First-principles data

Pt3TeS3Se2 (Cm, No. 8), iron substituting for platinum (next to 3 S, 1 Se and 2 Te), 1 in every 9 substituted by rev-vdW-DF2 → DOS within ~0.4 eV of E_F 0.324 states/eV per atom, spin polarisation in the vicinity of the Fermi level -19.36 %, total spin magnetic moment of the cell 0.625 μB, largest single-site spin moment (m_max) 0.635 μB
WMoSeTe3 (P3m1), neutral Te vacancy (site 1 of 3), 24-atom cell by PW91 (remark: doubtful) → theoretical largest gap near E_F 0.362 eV
HfSn3Se2S6 (C2/m, No. 12) by revPBE (remark: doubtful: it includes the strain energy of another functional's geometry) → ΔH_mix relative to Sn2SeS3 (P-3m1) and Hf2SeS3 (P-3m1) 49.41 meV/atom
TaMoS2Te2 (P-6m2), W substituting for Mo, 1 in 4 by PBE+D3(BJ) → DOS within ~0.4 eV of E_F 0.510 states/eV per atom
PbAl2SnO6 (R3, No. 146), neutral antisite aluminum on the lead sublattice, relative to the pure elements, supercell of 40 atoms by DFT-PBEsol → formation enthalpy -2.4 eV
NaZnAs (P4/nmm), neutral Zn interstitial, 24-atom cell, from the pure elements by rSCAN (remark: doubtful: it includes the strain energy of another functional's geometry) → formation enthalpy 2.6 eV
monoclinic KO3Cl, tellurium substituting for chlorine, 1 in every 8 substituted by DFT-PBE → theoretical largest gap near E_F 4.254 eV, theoretical energy of the lowest unoccupied state relative to the highest occupied state 0.794 eV; vs experiment: undoped KO3Cl (P21/m): band gap 8.0 eV (reflection and photoemission yield spectra)
Mo6IrPt (Pm-3, No. 200), silver substituting for platinum, 1 in every 4 substituted by MACE-MPA-0 (machine-learned potential) → substitution energy 2.2 eV
InGaO3 (R32, No. 155), tin substituting for indium, 1 in every 8 substituted by DFT-PBEsol → lattice parameter along the a axis 5.297 Å, c 13.97 Å, mean distance between the dopant and its 6 nearest neighbours 2.112 Å, ΔV_atom/V_atom 0.914 %
CdZnGeO4 (Pmma, No. 51) by HSE06@PBE → theoretical electronic band gap 2.4 eV
Ga2BAs3 (P3m1, No. 156), (11-20) facet, thickness t = 3.9 Å by PBE+D3(BJ) → IP 5.4 eV
ordered Zn0.25Cd0.75Te0.75Se0.25 (R3m, No. 160) by DFT-PBEsol → heat of formation -0.3 eV/atom
InAl5Sb6 (C222), neutral Al interstitial, 24-atom cell, from the pure elements by PBE+D3(BJ) (remark: doubtful: it includes the strain energy of another functional's geometry) → formation enthalpy 2.2 eV
Ag2NiSn (P4/nmm, No. 129), (100) facet, thickness t = 8.3 Å by DFT-PBEsol → E_vac − E_F 4.5 eV
HfGeO4 (I41/a), (001) surface, 10.6 Å film by DFT (LDA) (remark: doubtful: it includes the strain energy of another functional's geometry) → surface energy 1.6 J m-2
MoPt3SSe4Te3 (Pm) by MACE-MPA-0 (machine-learned potential) (remark: doubtful: it includes the strain energy of another functional's geometry) → heat of formation -0.2 eV/atom